{"formula": "Sc2SnS4", "sg": "R-3m, no. 166", "xc": "rVV10", "remark": "without LO-TO splitting", "highest optical phonon frequency at Γ [cm⁻¹]": 324}
{"formula": "SrAg2PbCl6", "sg": "R-3", "case": "+1.5% uniaxial strain along [1-100]", "xc": "r2SCAN meta-GGA", "remark": "without LO-TO splitting", "highest optical phonon frequency at Γ [cm⁻¹]": 227}
{"formula": "BeZn3S4", "sg": "P3m1, no. 156", "xc": "r2SCAN meta-GGA", "electron band mass [m_e]": 0.23}
{"formula": "ordered Hg0.2Zn0.8S0.2Te0.8", "sg": "R3m, no. 160", "xc": "r2SCAN meta-GGA", "remark": "without LO-TO splitting", "highest optical phonon frequency at Γ [cm⁻¹]": 306}
{"formula": "barium trisulfide (BaS3)", "sg": "Aea2, no. 41", "case": "+2.4% strain applied along the [010] axis", "xc": "OFR2", "average volume per atom [Å^3/atom]": 27.3, "observed": "unstrained BaS3 (P21212): volume = 24.16 Å³/atom (diffraction)"}
{"formula": "Na2LaScSeS3", "sg": "Pm, no. 6", "xc": "r²SCAN+SOC", "remark": "doubtful", "electron band mass [m_e]": 0.73}
{"formula": "MgZn5CdO7", "sg": "Cm, no. 8", "xc": "DD-r²SCANH", "calculated E_g^dir [eV]": 2.659}
{"formula": "Sb3AsO2S4", "sg": "Cm, no. 8", "xc": "DFT-LDA", "remark": "doubtful: it includes the strain energy of another functional's geometry", "enthalpy of mixing ΔH_mix from the Cmc21 end members As2OS2 and Sb2OS2 [meV atom⁻¹]": 23.08}